{"formula": "CH7Ga3O", "sg": "P-1", "xc": "rVV10", "remark": "doubtful", "orientationally averaged effective hole mass (harmonic average) [mₑ]": 0.830}
{"formula": "Fe2CoGe", "sg": "F-43m", "xc": "rMS-RPBEl", "DOS near E_F (about ±0.2 eV) [states/eV per atom]": 0.418, "average electron speed at the Fermi level [10⁵ m/s]": 4.112, "spin polarization near the Fermi level [%]": 38.48, "highest spin moment of any atom [μ_B]": 2.703}
{"formula": "InAlPSb", "sg": "P-4m2", "xc": "B3LYP", "calculated E_gap [eV]": 1.2}
{"formula": "NbPd5Si", "sg": "P4/mmm", "xc": "DFT-PBEsol", "C33 [GPa]": 295.2, "C44 [GPa]": 67.70, "Poisson's ratio (Hill)": 0.359, "longitudinal acoustic velocity (polycrystalline average) [km s⁻¹]": 5.308, "transverse wave speed c_T in a polycrystalline solid [km s⁻¹]": 2.486, "Debye temperature Θ_D from the average sound velocity [K]": 337.8}
{"formula": "W2Re2S7Te", "sg": "Pm", "xc": "vdW-DF3-opt1", "remark": "doubtful: it includes the strain energy of another functional's geometry", "formation enthalpy [eV atom⁻¹]": -0.6}
{"formula": "SiSe2", "sg": "P-3m1", "case": "-3% uniaxial strain along [11-20]", "xc": "MACE-MPA-0+D3(BJ) (machine-learned potential)", "volume [Å3/atom]": 20, "measured": "unstrained SiSe2 (Ibam): volume 28.28 Å³/atom (diffraction)"}
{"formula": "InAl2B2Sb4P", "sg": "Imm2", "xc": "vdW-DF-C09", "remark": "doubtful", "electron band mass [mₑ]": 0.19}
{"formula": "BaSnF6", "sg": "Fm-3m", "case": "+1.6% biaxial strain in the (111) plane", "xc": "DFT (LDA)", "electron band mass [mₑ]": 0.72}
{"formula": "Al6Si5", "sg": "R-3c", "case": "uniaxial [0001] strain of -1%", "xc": "DFT-PBEsol", "orientationally averaged effective hole mass (harmonic average) [mₑ]": 0.349, "strain energy E_s [meV/atom]": 0.893, "uniaxial tensile stress (negative in compression) [GPa]": -1.463}
{"formula": "In2HfSiO7", "sg": "Cm", "case": "+1.6% uniaxial strain along [001]", "xc": "PET-OMAD-S (machine-learned potential)", "volume [Å3/atom]": 14}
{"formula": "Rb3MnO4", "sg": "I-42m", "case": "at 1 GPa", "xc": "mBEEF", "highest spin moment of any atom [μ_B]": 1.680}
{"formula": "Cu4GeTe5", "sg": "R-3m", "xc": "r²SCAN+rVV10", "remark": "doubtful: it includes the strain energy of another functional's geometry", "formation enthalpy [eV atom⁻¹]": 0.0}
{"formula": "ZnInGeAs3", "sg": "Cm", "case": "(001) in-plane biaxial strain of +3%", "xc": "DFT-r2SCAN", "unit-cell parameter a [angstrom]": 14.00, "unit cell dimension b [angstrom]": 4.224, "length of lattice vector c [angstrom]": 5.704, "density ρ [g/cm³]": 5.213, "avg. NN distance r_NN [angstrom]": 2.494, "shortest center-to-vertex distance in the In coordination polyhedron [angstrom]": 2.644}
{"formula": "Cd2MgSSe2", "sg": "P-3m1", "xc": "DFT-r2SCAN", "formation enthalpy [eV atom⁻¹]": -0.9}
{"formula": "C6H3Cl2NO2", "sg": "P21/m", "case": "pressure: 2 GPa", "xc": "PBEsol+D3", "calculated E_gap [eV]": 2.0}
{"formula": "PbSrPBr", "sg": "R3m", "xc": "DFT-HSE06", "calculated E_gap [eV]": 1.9}
{"formula": "Ru2Ir9Co", "sg": "P4/mmm", "case": "pressure: 1.5 GPa", "xc": "DFT-PBEsol", "volume [Å3/atom]": 14}
{"formula": "MnBSbO", "sg": "Pmc21", "case": "lattice fixed to that of MnBAsO", "xc": "DFT-PBEsol", "DOS near E_F (about ±0.4 eV) [states/eV per atom]": 0.322, "highest spin moment of any atom [μ_B]": 3.182}
{"formula": "Rb4KNaLi2Te4", "sg": "I-42m", "xc": "optB86b-vdW", "remark": "doubtful", "orientationally averaged effective hole mass (harmonic average) [mₑ]": 1.132}
{"formula": "defect chalcopyrite manganese gallium selenide", "case": "moments alternating up-down-up-down", "xc": "SOGGA", "calculated E_gap [eV]": 1.0, "measured": "MnGa2Se4 (defective chalcopyrite, I-4): band gap 2.67 eV (single crystal, 0 K, temperature-dependent optical absorption)"}
{"formula": "La4Zn4InSn3", "sg": "Pm", "xc": "DFT-r2SCAN", "density ρ [g/cm³]": 6.964, "avg. NN distance r_NN [angstrom]": 2.871, "unit-cell parameter a [angstrom]": 7.571, "unit cell dimension b [angstrom]": 4.520, "length of lattice vector c [angstrom]": 8.985, "lattice parameter β (conventional cell) [deg]": 92.77}
{"formula": "In3AlP2Sb2", "sg": "Amm2", "xc": "DFT-PBEsol", "volume [Å3/atom]": 28}
{"formula": "B6PBi3Sb2", "sg": "P3m1", "case": "uniaxial [1-100] strain of +2.4%", "xc": "DFT-r2SCAN", "volume [Å3/atom]": 19}
{"formula": "W2Mo2CrN5", "sg": "P3m1", "case": "P3m1 order with 9% unlike pairs", "xc": "DFT-r2SCAN", "unit-cell parameter a [angstrom]": 2.841, "length of lattice vector c [angstrom]": 14.04, "density ρ [g/cm³]": 11.54, "avg. NN distance r_NN [angstrom]": 2.137}
{"formula": "Li4H16As3PC4O12", "sg": "P1", "xc": "HSE06+D3(BJ)", "remark": "doubtful: the cell isn't fully relaxed", "calculated direct band gap [eV]": 6.718}
{"formula": "stannite Cu2ZnSiTe4", "sg": "I-42m", "case": "+2.4% biaxial strain in the (001) plane, other dimensions held", "xc": "DFT-HSE06", "calculated E_gap [eV]": 1.0, "measured": "unstrained Cu2ZnSiTe4 (tetragonal, I-42m): band gap 1.47 eV"}
{"formula": "Hf2TaVCr8", "sg": "P-4m2", "xc": "AM05", "formation enthalpy [eV atom⁻¹]": -0.1}
{"formula": "CdMg5SSe5", "sg": "P3m1", "xc": "DFT-r2SCAN", "modulus of rigidity (Hill average) [GPa]": 17.43, "Hill Young's modulus E_H [GPa]": 47.04, "C11 [GPa]": 77.19, "C12 [GPa]": 43.42, "C13 [GPa]": 36.52}
{"formula": "KNi3F10", "sg": "I-42m", "xc": "DFT-r2SCAN", "highest spin moment of any atom [μ_B]": 2.130}
{"formula": "Cr3Sn", "sg": "Pm-3n", "case": "lattice fixed to that of Mo3Sn", "xc": "DFT-PBEsol", "total magnetic moment per atom [μB/atom]": 0.0}
{"formula": "Ta3W13", "sg": "Amm2", "case": "uniaxial [010] strain of -2%", "xc": "DFT-r2SCAN", "maximum first-shell W–neighbour separation r_max [angstrom]": 2.806, "mean transverse strain ε_trans [%]": 0.652}
{"formula": "TiMo3Se6Te2", "sg": "Imm2", "case": "pressure: 8 GPa", "xc": "rev-vdW-DF2", "DOS near E_F (about ±0.4 eV) [states/eV per atom]": 0.413}